Calculated properties

| Compound | Space group | System | Method | Remark | Result | measured |
|---|---|---|---|---|---|---|
| LuInV$_{2}$O$_{8}$ | I$\bar{4}$m2 | - | HSE06 | - | calculated minimum direct band gap 4.285 eV | - |
| Ag$_{2}$In$_{2}$SeS$_{3}$ | C2 | +1% biaxial strain parallel to (001) | HSE06 | - | calculated minimum direct band gap 1.365 eV; E$_{strain}$ 1.016 meV/atom; average in-plane stress (σ$_{xx}$ + σ$_{yy}$)/2 (tensile > 0) 0.631 GPa | - |
| Y$_{2}$CBr$_{2}$ | R$\bar{3}$m | strained +1.2% in shear between [11$\bar{2}$0] and [0001] | HSE06+D3 | - | calculated minimum direct band gap 1.703 eV; E$_{strain}$ 0.056 meV/atom; τ$_{shear}$ 0.054 GPa | - |
| ordered Ba$_{0.75}$Ca$_{0.25}$O | Cmmm | - | HSE06 | - | calculated minimum direct band gap 3.191 eV | - |
| AgNa2AsTe4 | I-4 | - | r²SCAN | - | calculated minimum direct band gap 0.705 eV | - |
| Au$_{2}$ZnSiTe$_{4}$ | I$\bar{4}$ | - | r²SCAN+D3(BJ) | - | calculated minimum direct band gap 0.170 eV | - |
| Ga5AlP2As4 | R3 | +3.6% uniaxial strain along [1-100] | GGA-PBEsol | - | calculated minimum direct band gap 0.520 eV | - |
| MgZn3S2Te2 | C2 | -1.6% uniaxial strain along [100] | HSE06 | - | calculated minimum direct band gap 2.592 eV; E$_{strain}$ 1.100 meV/atom; uniaxial stress (tension positive) -0.871 GPa | - |
| AlNbO$_{4}$ (aluminum niobate) | I4$_{1}$md | - | HSE06 | - | calculated minimum direct band gap 3.654 eV | - |
| Mg$_{2}$OS | Pmmn | pressure: 2 GPa | GGA-PBEsol | - | calculated minimum direct band gap 3.177 eV | - |
| ordered Si$_{0.5}$Sn$_{0.5}$ | Cm | pressure: 3 GPa | LAK | doubtful: the gap is so narrow that the bands may be crossed or inverted | calculated minimum direct band gap 0.371 eV | - |
| AgF (silver fluoride) | P6$_{3}$/mmc | (0001) biaxial strain, ε$_{∥}$ = +2.4%, ε$_{⊥}$ = 0 | HSE06 | doubtful: it relaxed to a cell whose proportions differ from the given one's by over 8% | calculated minimum direct band gap 2.054 eV; E$_{strain}$ 5.500 meV/atom; average in-plane stress (σ$_{xx}$ + σ$_{yy}$)/2 (tensile > 0) 2.294 GPa | unstrained AgF (Fm-3m): smallest direct gap 4.63 eV (single crystal, direct transition at zone centre) |
| Ga4PAs2Sb | R3m | - | HSE06 | - | calculated minimum direct band gap 0.423 eV; orientationally averaged effective hole mass (harmonic average) 0.155 m0 | - |
| CaZnOS (calcium zinc oxysulfide) | P6$_{3}$mc | uniaxial strain ∥ [11$\bar{2}$0]: +1.5%, transverse dimensions constant | HSE06 | - | calculated minimum direct band gap 3.964 eV | unstrained CaZnOS (hexagonal, P63mc): band gap 3.7 eV |
| Cs$_{2}$Al$_{2}$As$_{2}$S | C2/m | pressure: 8 GPa | LDA | - | calculated minimum direct band gap 1.627 eV | - |
| AgAlSe$_{2}$ (silver aluminum selenide) | R$\bar{3}$m | - | DD-r²SCANH | - | calculated minimum direct band gap 2.459 eV | AgAlSe2 (I-42d): band gap 2.55 eV |
| AlBP$_{2}$ | P$\bar{4}$m2 | pressure: 12 GPa | r²SCAN | - | calculated minimum direct band gap 0.838 eV | - |
| CdZn$_{3}$Hg$_{2}$S$_{5}$Se | Cm | +3.6% biaxial strain parallel to (001) | HSE06 | - | calculated minimum direct band gap 1.312 eV; E$_{strain}$ 20.54 meV/atom; average in-plane stress (σ$_{xx}$ + σ$_{yy}$)/2 (tensile > 0) 3.834 GPa | - |
| Cd$_{3}$GeI$_{8}$ | R$\bar{3}$m | +0.5% biaxial strain parallel to (0001) | HSE06 | - | calculated minimum direct band gap 3.147 eV | - |
| CsMgAgTe2 | I-4m2 | - | r²SCAN0 | - | calculated minimum direct band gap 3.472 eV | - |
| CaSiO$_{3}$ (calcium metasilicate) | Imma | - | LDA | - | calculated minimum direct band gap 4.313 eV | - |
| KHgBiF6 | P-6 | - | GW (G0W0@HSE06) | - | calculated minimum direct band gap 6.509 eV | - |
| vacancy-ordered double perovskite cesium hafnium chloride | - | - | HISS | - | calculated minimum direct band gap 6.343 eV | optical gap 5.6 eV (powder, photoluminescence excitation maximum of the intrinsic 375 nm emission) |
| K2NbBiO6 | Fm-3m | - | GW (G0W0@r²SCAN) | - | calculated minimum direct band gap 1.982 eV | - |
| CdSiF$_{6}$ | R$\bar{3}$ | in the HgSiF$_{6}$ lattice | HSE03 | - | calculated minimum direct band gap 7.262 eV | - |
| ZnHgTe2 | P-4m2 | - | HSE06 | - | calculated minimum direct band gap 0.939 eV | - |
| KMg4As3 | P4/mmm | on the lattice of KMg4Sb3 | LDA | - | calculated minimum direct band gap 0.950 eV | - |
| CaWO4 | I41/a | -1% uniaxial strain along [001] | HSE06 | - | calculated minimum direct band gap 5.824 eV; E$_{strain}$ 0.435 meV/atom; uniaxial stress (tension positive) -1.082 GPa | - |
| Bi$_{2}$O$_{2}$Te (bismuth oxytelluride) | I4/mmm | - | HSE06 | - | calculated minimum direct band gap 1.717 eV | - |
| AlN | F-43m | +1.5% biaxial strain in the (001) plane | DSH | - | calculated minimum direct band gap 5.996 eV | AlN (F-43m): smallest direct gap 5.93 eV (film, spectroscopic ellipsometry) |
| ScZn$_{3}$AlO$_{6}$ | R3m | - | evGW0@PBEsol | - | calculated minimum direct band gap 4.299 eV | - |
| B2PSb | R3m | +2% uniaxial strain along [11-20], other dimensions held | HSE06 | - | calculated minimum direct band gap 1.523 eV | - |